DFT results

HSE06 predicts that Cs2Pb2Cl3Br3 (space group P-4m2) (pressurized to 1 GPa) has a calculated VBM–CBM gap of 2.17 eV. When CsPbBr1.5Cl1.5 (alloy, Pnma) at ambient pressure is measured, the band gap is 2.72 eV.
r2SCAN gives CdZn6Se3Te4 (space group R3m) (under biaxial strain of +3% in the (0001) plane, other dimensions fixed) a nearest-neighbor distance averaged over all atoms of 2.588 Å, a distance from tellurium to the closest atom in its first coordination shell of 2.658 Å and a distance from tellurium to the furthest atom in its first coordination sphere of 2.838 Å.
PBE+U gives PbSbVO5 (space group P-1) a volume of 17.1 Å^3/atom.
PBE gives Ag3NO4 (space group P-43n) a volume of 13.0 Å^3/atom.
r²SCAN+D3(BJ) predicts that ZrTaSnSe6 (space group P3m1) (-0.5% uniaxial strain along [11-20]) has an average strain perpendicular to the loading direction of 0.113 %.
PBE predicts that Fe3Co2Mn (space group P4/mmm) (-3% (001) biaxial strain) (remark: doubtful) has an energy relative to the unstrained structure of 14.07 meV/atom.
PBEsol predicts that Pt2Ge (space group P63/mmc) (at 4.5 GPa) has an electronic density of states near the Fermi level (within about 0.2 eV) of 0.580 states/eV per atom.
PBE predicts that Pd2SeTe (space group P-6m2) (-1% (0001) biaxial strain) has an εzz (z normal to the (0001) plane) of 1.123 %.
r2SCAN predicts that TaN (space group I41md) (-1% biaxial strain in the (001) plane) has an εzz (z normal to the (001) plane) of 0.456 %.
r2SCAN gives WMo2 (space group P-3m1) (+1.2% (0001) biaxial strain) an electronic density of states near the Fermi level (within about 0.2 eV) of 0.511 states/eV per atom, an average vF of 7.776 10⁵ m/s, an energy relative to the unstrained structure of 6.544 meV/atom and an average of the two in-plane principal stresses (tension taken as positive) of 5.710 GPa.
MACE-MPA-0 (machine-learned potential) predicts that AlInGa2As4 (space group P-4m2) has a volume of 25.1 Å^3/atom.
LDA predicts that NbSTe (space group R3m) has a volume of 21.5 Å^3/atom.